Mg$_2$Zn$_4$S$_3$Te$_3$ in Cm, (010) facet, t$_{film}$ = 6.2 Å | DFT-PBEsol | electron affinity (EA) 3.41 eV
YSc$_2$InN$_4$ in I4/mmm | DFT-PBEsol (remark: doubtful) | direction-averaged optical dielectric constant 10.41
L12 Pt3Mn in Pm-3m, (111) surface, 11.3 Å film | DFT (r2SCAN) | γ$_{surf}$ 1.78 J m-2
indium(II) sulfide in P-6m2 | PET-MAD-S 1.6+D3(BJ) (machine-learned potential) | ΔH$_f$ -0.76 eV per atom; vs lab value: InS (Pnnm): formation enthalpy -140 kJ/mol (298 K, thermochemical tables)
Zn$_4$SeTe$_3$ in Amm2, neutral vacancy on the tellurium sublattice ($\mathrm{V_{Te}}$) (site 2 of 2), supercell of 32 atoms | DFT (r2SCAN) | theoretical largest eigenvalue gap in the neighborhood of the Fermi level 1.222 eV | theoretical energy gap between occupied and unoccupied states 1.222 eV
1T-hafnium(IV) selenide in P-3m1, nanosheet, number of layers: 2 | PBE+rVV10L | IP 5.46 eV
MnBiFeRuO6 in R3 | DFT-PBEsol (remark: not the ground state) | highest spin magnetic moment among all atomic sites 3.586 μB
GaAlO3 in R3c, (11-20) surface, 7.3 Å film | vdW-DF | electron affinity (EA) 4.84 eV